## SrLaBrF4 [R3m]
a calculation of Ce³⁺'s light (PBEsol ΔSCF and a learned potential's force constants) results
width of each of the two Ce³⁺ emission bands at room temperature: 251 meV

## Ca2(PF6)2ClF [P-1, #2]
a calculation of Ce³⁺'s light (PBEsol ΔSCF and a learned potential's force constants) results
width of each of the two Ce³⁺ emission bands at room temperature: 158 meV